First-principles data

formula; symmetry; system; functional; remark; result; lab value
CsRb₂MgBr₅ (cesium rubidium magnesium bromide); Immm; ε_biax = +1.5% in the (100) plane, all other strains zero; r2SCAN+D3(BJ); -; low-frequency dielectric constant 6.6; -
brookite (TiO₂); -; -; r²SCAN; -; frequency of the lowest Γ-point optical mode (negative values denote imaginary frequencies) 123.9 cm^-1; -
half-Heusler TiPtGe; F4̄3m; -; r2SCAN+D3(BJ)-ATM; -; volume 17.4 Å3/atom; -
CaIn₂PbBr₆ (calcium indium lead bromide); R3; -; HSE06; -; volume 37.7 Å3/atom; -
LaRh2GaGe; I4mm; -; r²SCAN; -; formation enthalpy -0.95 eV/atom; -
intermetallic Ni₂PtMn; P4/mmm; -; SOGGA; -; volume 12.0 Å3/atom; -
CsNbCl₆ (cesium niobium chloride); R3̄; -; HSE06; -; theoretical smallest direct gap 3.573 eV; -
BeCdSn₂As₄ (beryllium cadmium tin arsenide); I4̄; -; PBEsol; -; frequency of the lowest Γ-point optical mode (negative values denote imaginary frequencies) 57.39 cm^-1; -
intermetallic Ti₅Sn; Cmmm; -; PBEsol; -; frequency of the lowest Γ-point optical mode (negative values denote imaginary frequencies) 137.4 cm^-1; -
V5Mg; Cmmm; -; r2SCAN+D3(BJ)-ATM; -; formation enthalpy 0.21 eV/atom; -
CoIr₃Sb₄Te₄; R3; -1.2% biaxial strain parallel to (0001); SCAN+rVV10; -; "elastic strain energy 5.367 meV per atom; mean in-plane normal stress in the tension-positive convention -3.444 GPa"; -
In2Ga2AlP5; I-4m2; -; GFN1-xTB (tight binding); without LO-TO splitting; ω_max(Γ) 389 cm^-1; -
CdHg₅S₄Te₂; P3m1; +3% [112̄0] uniaxial strain; r²SCAN; -; volume 29.1 Å3/atom; -
Y₂SH₄; R3̄m; -; TM; -; volume 11.7 Å3/atom; -
SrIn₂P₂ (strontium indium phosphide); R3̄m; -; LDA; -; volume 24.9 Å3/atom; SrIn2P2 (P63/mmc): volume 25.86 Å³/atom (90 K, diffraction)
Y2ZnIn; Fm-3m; -; HSE06; -; "D(E) averaged from about 0.2 eV below to about 0.2 eV above E_F 0.517 states/eV per atom; mean Fermi speed 4.644 10⁵ m/s"; -
SrH₂PbO₂BrCl; Cm; +2% [100] uniaxial strain; PBEsol; -; "frequency of the lowest Γ-point optical mode (negative values denote imaginary frequencies) 47.62 cm^-1; mean high-frequency relative permittivity 3.905; n_avg (long-wavelength limit, mean over directions) 1.976"; -
ScTi₃N₄ (scandium titanium nitride); Pm3̄m; -; MACE-MPA-0 (machine-learned potential); -; volume 10.0 Å3/atom; -
Cd₃HgTe₄ (cadmium mercury telluride); Pm; -; evGW0@r2SCAN; -; theoretical energy band gap 1.05 eV; Cd0.75Hg0.25Te (alloy, F-43m): optical gap 1.15 eV (film, electrodeposited as x = 0.72, annealed at 300 C with Hg loss, optical absorption)
GaAl₃N₃P; Cm; +3% biaxial strain parallel to (010); r²SCAN; without LO-TO splitting; ω_max(Γ) 638 cm^-1; -
KAuS₃ (potassium gold sulfide); C2/c; -; LDA; doubtful: it includes the strain energy of another functional's geometry; formation enthalpy -0.46 eV/atom; -
AlGaN2; P-4m2; 3 + 3 superlattice; HSE06; -; theoretical energy band gap 3.94 eV; -
Na₃Ag₃Sb₂ (sodium silver antimonide); R3̄m; -; r²SCAN; -; "crystallographic density D_x 5.106 g/cc; mean NN distance 2.972 Å; lattice parameter along the a axis 5.700 Å; cell parameter along the c axis 22.06 Å; average Na-site bond length (first coordination sphere) 3.605 Å"; -
intermetallic Ti₃NbW₂Al₂; I4mm; -; rMS-RPBEl; -; volume 16.3 Å3/atom; -
In₃AlSb₄ (indium aluminum antimonide); R3m; -; PBEsol; -; "frequency of the lowest Γ-point optical mode (negative values denote imaginary frequencies) 28.13 cm^-1; lattice thermal conductivity (κ_xx + κ_yy + κ_zz)/3 at room temperature 9.235 W/(m·K); κ_L perpendicular to c at room temperature 10.28 W/(m·K); mean phonon thermal conductivity κ_ph at room temperature, excluding phonon-isotope scattering 9.293 W/(m·K)"; -
intermetallic PdAuCu₂; R3m; -; EAM (force field); without LO-TO splitting; ω_max(Γ) 228 cm^-1; -
ZnIn₆SnN₈ (zinc indium tin nitride); P4̄2m; -; HISS; -; theoretical smallest direct gap 1.096 eV; -
Ca₂Al₂Se₅ (calcium aluminum selenide); P3̄m1; +1.5% biaxial strain parallel to (0001); rVV10; -; volume 27.0 Å3/atom; -
Rb₂Cu₂HfS₄ (rubidium copper hafnium sulfide); C222; -1.5% [001] uniaxial strain; PET-MAD-S 1.6 (machine-learned potential); -; "elastic strain energy 1.189 meV per atom; uniaxial tensile stress (negative in compression) -1.047 GPa"; -
Y₂Se₃ (yttrium selenide); C2/m; -; PBEsol; -; formation enthalpy -1.90 eV/atom; -
intermetallic CaAuAl₆; P4/mmm; -; HSE06; -; theoretical energy band gap 0.00 eV; -
GaAlNP; P3m1; -; PBEsol; without LO-TO splitting; ω_max(Γ) 705 cm^-1; -